Computed values

Calculations on the Va(Mg) defect in MgIn2SnAs4 [I-42m, #121] with DD-RSH-CAM (remark: further charges may be stable) yield a charge-state transition level (-2/+2) referenced to the VBM of 0.46 eV and a charge-state transition level (-2/+2) under the CBM of 0.58 eV.
Calculations on NaNiCl4 [P-1, #2] with r²SCAN+U+rVV10 shifted to the HSE06 gap yield a direct optical absorption coefficient α at λ = 589 nm of 26 per μm.
Calculations on Y4CoAu3 [P4/mmm, #123] with r²SCAN with spin–orbit coupling yield a MAE/V of 0.96 MJ/m³ and a MCA energy of 1.1 meV per magnetic atom.
With DFT-r2SCAN, we obtain for ZrTiO4 [I41/a] a polaron-renormalized hole effective mass of 4.6 m_e.
Calculations on the neutral Va(Si) defect in BaSnSi3O9 [P-6c2, #188] (Si-rich) with DFT-r2SCAN yield a defect formation energy of 13.17 eV.
Calculations on BaAu2GeS4 [C222_1, #20] with DFT-r2SCAN yield a root mean square displacement (RMSD) of Ge along the crystallographic a axis at 298 K of 0.093 angstrom, an rms displacement of Ge along the b axis at 298 K of 0.121 angstrom, a u_rms of Ge along c at 298 K of 0.124 angstrom, a root mean square displacement (RMSD) of S along the crystallographic a axis at 298 K of 0.115 angstrom, an rms displacement of S along the b axis at 298 K of 0.134 angstrom and a u_rms of S along c at 298 K of 0.134 angstrom.
With DFT-r2SCAN, we obtain for Ti2Ir [I4/mmm, #139] a number of electrons outside the atoms per formula unit of 0.19.
With r²SCAN+U, we obtain for BaLa3Ti4O12 [P1, #1] a cell volume per atom of 12.7 Å^3/atom.
With DFT-r2SCAN, we obtain for PrBS3 [Pna2_1, #33] a root mean square displacement (RMSD) of Pr along the crystallographic a axis at 298 K of 0.097 angstrom, an rms displacement of Pr along the b axis at 298 K of 0.100 angstrom, a u_rms of Pr along c at 298 K of 0.085 angstrom, a root mean square displacement (RMSD) of B along the crystallographic a axis at 298 K of 0.105 angstrom, an rms displacement of B along the b axis at 298 K of 0.095 angstrom and a u_rms of B along c at 298 K of 0.095 angstrom.
With r²SCAN+rVV10, we obtain for SiH [P-3m1] (at 300 K) a median vg of heat-carrying phonons along the direction of lowest κ of 1.8 km s⁻¹ and a median lifetime of heat-carrying phonons along the direction of lowest thermal conductivity of 5.3 ps.
With DFT-r2SCAN, we obtain for Sr2Ag3AuGa4 [P-4m2, #115] an absolute value of the nuclear quadrupole coupling constant of gold of 78.3 MHz and a highest pure quadrupole resonance frequency of gold of 39.2 MHz.
With DFT-r2SCAN, we obtain for Ba2HoPaO6 [Fm-3m, #225] (remark: 4f levels left out) a formation enthalpy with spin-orbit coupling of -3.645 eV per atom.
Calculations on the Al(La) defect in rhombohedral lanthanum aluminate [R-3c, #167] with DD-RSH-CAM yield a charge-state transition level (-2/0) referenced to the VBM of 5.68 eV and a charge-state transition level (-2/0) under the CBM of 0.78 eV.
With G0W0 from HSE06, we obtain for La3CuGeSe7 [P6_3, #173] (on the r2SCAN+rVV10 structure) a calculated Eg^dir of 2.64 eV. As measured, it has a band gap of 2.0 eV (hexagonal, approximate value).
Calculations on the 193Ir Mössbauer spectrum of La2IrGe3 [Fmmm, #69] with DFT-r2SCAN yield a QS(Ir) of 5.20 mm/s, an electric field gradient Vzz at Ir of 33.6 ×10²¹ V/m² and an asymmetry parameter of the electric field gradient at Ir of 0.11.
With r²SCAN with spin–orbit coupling, we obtain for Cr3SeI4Cl3 [P3m1, #156] a MAE/V of -0.31 MJ/m³ and a MCA energy of -0.20 meV per magnetic atom.
With HSE06 with spin–orbit coupling, we obtain for free holes in YBiO3 [R3c, #161] an absolute Seebeck coefficient S(T = 900 K) at doping level N = 1e+18 cm⁻³ of 830 μV K⁻¹, an absolute Seebeck coefficient S(T = 900 K) at doping level N = 1e+19 cm⁻³ of 632 μV K⁻¹, an absolute Seebeck coefficient S(T = 900 K) at doping level N = 1e+20 cm⁻³ of 433 μV K⁻¹ and an absolute Seebeck coefficient S(T = 900 K) at doping level N = 1e+21 cm⁻³ of 235 μV K⁻¹.
With r²SCAN+rVV10, we obtain for ML HfS2 supported on IrTe2 a change in E_vac after adding the 2D layer of 0.197 eV.
Calculations on Mg2PtGe [P2_1/m, #11] with DFT-r2SCAN yield an electric field gradient Vzz at Pt of 14.1 ×10²¹ V/m² and an asymmetry parameter of the electric field gradient at Pt of 0.10.
With DFT-r2SCAN, we obtain for Mn3ZnGa2 [P4/mmm, #123] a formation energy relative to the convex hull of 26 meV/atom.
Calculations on TiFe2Pt [P4/mmm, #123] with r²SCAN with spin–orbit coupling yield a MAE/V of -2.64 MJ/m³.
With r²SCAN with HSE06 band edges, we obtain for the Nb(Mo) defect in Pr2MoB2O9 [P-1, #2] (in the growth that favours it most) a defect formation energy at mid-gap of 1.14 eV.
With r²SCAN+rVV10, we obtain for HgAs2 [C2/m] an electric field gradient Vzz at Hg of -61.4 ×10²¹ V/m², an asymmetry parameter of the electric field gradient at Hg of 0.14, an absolute value of the nuclear quadrupole coupling constant of mercury of 575 MHz and a highest pure quadrupole resonance frequency of mercury of 288 MHz.
With r²SCAN with HSE06 band edges, we obtain for C on O's site in Na2Ta4O11 [R-3c] (site 18e at 0.75 0 0.25, in the growth that favours it most) a defect formation energy ΔHD,q (q = +1, EF = EV) of 0.39 eV.
With DFT-r2SCAN, we obtain for TaPdAu2 [P2_1/m, #11] an electric field gradient Vzz at Ta of 8.02 ×10²¹ V/m², an asymmetry parameter of the electric field gradient at Ta of 0.55, an absolute value of the nuclear quadrupole coupling constant of tantalum of 615 MHz and a highest pure quadrupole resonance frequency of tantalum of 127 MHz.
Calculations on the 197Au Mössbauer spectrum of C18H14AuCl2PS [P-1, #2] with r²SCAN+rVV10 yield a QS(Au) of 2.47 mm/s, an electric field gradient Vzz at Au of 22.1 ×10²¹ V/m² and an asymmetry parameter of the electric field gradient at Au of 0.58.
Calculations on cuprous oxide [Pn-3m, #224] with GW (G0W0 from r²SCAN) yield a calculated Eg^dir of 1.75 eV, a VBM quasiparticle weight Z of 0.68, a Z(CBM) of 0.70, a calculated Eg (with SOC) of 1.67 eV and a calculated lowest direct bandgap including spin-orbit interaction of 1.67 eV. As measured, Cu2O (Pn-3m) has a band gap of 2.17 eV (cuprite) and a band gap of 2.17 eV (cubic, 298 K).
Calculations on FeNi2Pd9 [P4/mmm] with DFT-r2SCAN yield a formation energy relative to the convex hull of 41 meV/atom, a DOS at the Fermi level of 0.89 per eV per atom and an unenhanced Sommerfeld coefficient γ of 25.2 mJ/(mol K²).
With r²SCAN with spin–orbit coupling, we obtain for MnTi4N5 [I4/m] a m_orb(Mn) for M ∥ [1 −1 0] of -0.004 μ_B and a m_orb(Mn) for M ∥ [110] of -0.004 μ_B.
With DFT-r2SCAN, we obtain for Nb5Mo4Mn [P4/mmm, #123] (remark: With all its spins parallel, the crystal lies 18 meV per spin above this order in r2SCAN, which is far more than in the model. So its spins don't follow the model, and none of these values can be relied on) a mean spins by Hirshfeld partitioning (Mn) of 2.57 μB.
Calculations on Eu3Y(PO4)4 [Cm, #8] with DFT-r2SCAN yield an average Bader volume per Eu atom of 14.3 Å^3, an average Bader volume per Y atom of 12.0 Å^3, an average Bader volume per P atom of 2.8 Å^3 and an average Bader volume per O atom of 14.6 Å^3.
With DFT-r2SCAN, we obtain for BaLa2Ru [R-3m, #166] an electric field gradient Vzz at Ba of -1.01 ×10²¹ V/m², an absolute value of the nuclear quadrupole coupling constant of barium of 5.79 MHz, a highest pure quadrupole resonance frequency of barium of 2.89 MHz and an electric field gradient Vzz at La of 3.77 ×10²¹ V/m².